First-principles data

Ba2 La1 O6 Zr1 (C2/m, No. 12), P = 4 GPa / r2SCAN / volume 16.3 Å^3/atom
B4 ZnO / PBEsol (remark: without LO-TO splitting) / highest Γ-point phonon frequency 530 1/cm [measured: highest zone-centre phonon 551.7 cm⁻¹ (single crystal, 10 K, inelastic neutron scattering)]
Pt1 S2 Se2 Sn1 (P3m1, No. 156) / rVV10 (remark: without LO-TO splitting) / highest Γ-point phonon frequency 310 1/cm
MgHg2ZnTe4 (P-4m2), on the lattice of CdHg2ZnTe4 / PET-OMat-S (machine-learned potential) (remark: without LO-TO splitting) / highest Γ-point phonon frequency 254 1/cm
Al3 Ge1 Ru4 (Pmmm, No. 47) / r2SCAN / density of states within about 0.2 eV of the Fermi energy 0.662 states/eV per atom
Se3 Te1 Ti6 (Amm2, No. 38) / HSE06 (remark: doubtful: it includes the strain energy of another functional's geometry) / formation energy from the elements -0.93 eV/atom
delafossite AgAlO2 (R-3m, No. 166), P = 6 GPa / r2SCAN (remark: without LO-TO splitting) / highest Γ-point phonon frequency 741 1/cm [measured: AgAlO2 (3-layer polytype, R-3m) at ambient pressure: highest zone-centre phonon 711 cm⁻¹ (powder, Raman)]
Ir1 Ta1 (P4/mmm, No. 123), ε_[100] = +0.5%, uniaxial / HSE06 / calculated band gap 0.00 eV
Cu1 Eu1 Ge3 (I4mm, No. 107) / PBEsol+SOC / total magnetic moment per atom 1.36 Bohr magnetons per atom
Cu2 Sb1 Sn1 (R-3m, No. 166) / r2SCAN / frequency of the lowest Γ-point optical mode (negative values denote imaginary frequencies) 87.53 1/cm
Al1 Cs1 Te2 (C2, No. 5) / SOGGA / volume 44.9 Å^3/atom
Na2CaSiSe4 (I-42m) / N12 (remark: without LO-TO splitting) / highest Γ-point phonon frequency 407 1/cm
Al1 As1 P1 Tl1 (R3m, No. 160) / SevenNet-l3i5 (machine-learned potential) / Hill-averaged shear modulus GH 27.28 GPa / modulus of elasticity (Hill average) 69.95 GPa / elastic stiffness coefficient c11 98.91 GPa / elastic stiffness coefficient c12 36.61 GPa / elastic stiffness coefficient c13 29.01 GPa / elastic stiffness coefficient c33 95.24 GPa
I4 In1 K2 Tl1 (P2/m, No. 10) / PBEsol / Hill-averaged shear modulus GH 6.26 GPa / modulus of elasticity (Hill average) 16.47 GPa / ν_VRH 0.315 / vL (polycrystal) 2.276 km/s / transverse wave speed cT in a polycrystalline solid 1.182 km/s
In2GaAlAs3P (Cm), -1% biaxial strain in the (001) plane / PBEsol / calculated lowest direct band-gap energy E_dir 0.469 eV
wurtzite AlN (P63mc, No. 186), +2% strain along the [0001] axis, no transverse cell relaxation / HSE06+BSE / BSE refractive index at 589 nm 2.242 [measured: unstrained AlN (wurtzite, P63mc): refractive index 2.25 (at 400 nm)]
N4 Nb4 O1 S3 (P1, No. 1) / LDA / formation energy from the elements -1.25 eV/atom
Nb4Si3GeSe4 (I-42m) / r2SCAN (remark: doubtful: it includes the strain energy of another functional's geometry) / formation energy from the elements -0.70 eV/atom
As1 Ba1 (P-6m2, No. 187) / LDA (remark: without LO-TO splitting) / highest Γ-point phonon frequency 192 1/cm
Ca4 Cl1 F7 (Pm, No. 6) / r2SCAN (remark: without LO-TO splitting) / highest Γ-point phonon frequency 423 1/cm
Pb3 Se1 Sn1 Te3 (P4/mmm, No. 123), (001)-plane biaxial strain: +1% / HISS+SOC / calculated lowest direct band-gap energy E_dir 0.410 eV / energy difference ΔE with respect to the unstrained lattice 2.623 meV per atom / mean in-plane stress σ∥ (positive = tensile) 1.253 GPa
Cd1 Ru2 Y3 (P4/mmm, No. 123) / GAM / density of states within about 0.2 eV of the Fermi energy 0.714 states/eV per atom
Ba2 F1 In1 O3 (P4/nmm, No. 129) / r2SCAN (remark: without LO-TO splitting) / highest Γ-point phonon frequency 583 1/cm
Al2 S1 Se3 Sn2 (Fmm2, No. 42), ε_[010] = -3%, uniaxial / OFR2 / volume 24.6 Å^3/atom
Ag4 Al1 (Immm, No. 71), P = 15 GPa / LDA (VWN) / density of states within about 0.2 eV of the Fermi energy 0.235 states/eV per atom
O6 Sc1 Ta1 Zr1 (P42nm, No. 102) / HSE06 / a-axis lattice constant 4.792 Å / c lattice constant 9.501 Å / theoretical density 6.290 g/cm^3 / mean nearest-neighbour distance 2.011 Å / d_min(Zr–first shell) 2.085 Å / distance from zirconium to the furthest atom in its first coordination sphere 2.107 Å
Ba1 Cr1 F6 (R-3m, No. 166), (0001)-plane biaxial strain: -1% / MACE-MPA-0 (machine-learned potential) (remark: without LO-TO splitting) / highest Γ-point phonon frequency 554 1/cm
thortveitite-type Mn2As2O7 / PBEsol+SOC (remark: not the ground state; doubtful: the gap is so narrow that the bands may be crossed or inverted) / calculated band gap 0.11 eV
Ca1 Ge2 Ir1 Ru1 (I-4m2, No. 119) / r2SCAN / volume 18.0 Å^3/atom
HfZrO4 (I41/a) / LDA (remark: doubtful: it includes the strain energy of another functional's geometry) / mixing enthalpy with respect to P42/nmc HfO2 and P42/nmc ZrO2 0.693 meV per atom
Ge2 Si3 Sn5 (Imm2, No. 44) / HISS (remark: doubtful) / calculated band gap 0.23 eV
In1 N3 Sc2 (I4/mmm, No. 139), (001)-plane biaxial strain: +2.25% / B3LYP / calculated band gap 2.11 eV